MACE-MPA-0 (machine-learned potential) run on tetragonal Hg2STe in P-4m2, +1% biaxial strain parallel to (001) finished: volume = 32.2 Å³/atom
LAK run on LiTiO2 in P4/mmm finished: volume = 8.9 Å³/atom
DFT (PBEsol) run on Ag3Al in I4/mmm finished: volume = 16.2 Å³/atom
DFT (PBE) run on TaMoCo6 in P-6m2 finished: volume = 11.7 Å³/atom
PET-OMat-S (machine-learned potential) run on trigonal Ti2ZrCN2 in P3m1, uniaxially strained by +2% along [1-100] finished: volume = 10.8 Å³/atom
MACE-MPA-0 (machine-learned potential) run on rhombohedral CoAg in R-3m finished: volume = 14.6 Å³/atom
r2SCAN meta-GGA run on GaBNSb in Pmn21 finished: volume = 14.8 Å³/atom
PET-OMat-S (machine-learned potential) run on tetragonal Cd2ZnSe3 in I-4m2, +2% biaxial strain parallel to (001) finished: volume = 28.1 Å³/atom
SCAN run on Sc2YAlN4 in Pmmm, at 5 GPa finished: volume = 11.2 Å³/atom
SevenNet-l3i5 (machine-learned potential) run on rhombohedral dititanium trioxide in R-3c finished: volume = 10.6 Å³/atom [experimental value: volume 10.44 Å³/atom (diffraction)]
DFT (PBEsol) run on orthorhombic TiSi3O8 in C222 finished: volume = 9.3 Å³/atom
DFT (PBE) run on monoclinic SnSiGe2 in Cm, uniaxially strained by +2% along [100] finished: volume = 26.2 Å³/atom